DFT results

1. monoclinic Au8Zn2Cd (space group #12): r²SCAN cell volume per atom 17.1 Å3/atom
2. Mo2AlN (space group P63/mmc), -1% biaxial strain in the (11-20) plane: PET-OMat-S (machine-learned potential) cell volume per atom 12.7 Å3/atom
3. tetragonal CoNi2In (space group #123): PET-OMat-S (machine-learned potential) cell volume per atom 13.3 Å3/atom
4. V5W3Pd4 (space group Imm2): r²SCAN cell volume per atom 14.5 Å3/atom
5. monoclinic TaNb3As2N2 (space group #8), at 4.5 gigapascals: PET-OMat-S (machine-learned potential) cell volume per atom 14.0 Å3/atom
6. tetragonal LiMnSb (space group #129): GGA-PBEsol (remark: not the ground state) cell volume per atom 20.8 Å3/atom
7. rhombohedral Ti (space group #166): r²SCAN cell volume per atom 17.4 Å3/atom; vs measured: Ti (P63/mmc): volume = 17.66 Å³/atom (diffraction)
8. orthorhombic MgNiO2 (space group #47): GGA-PBEsol cell volume per atom 9.0 Å3/atom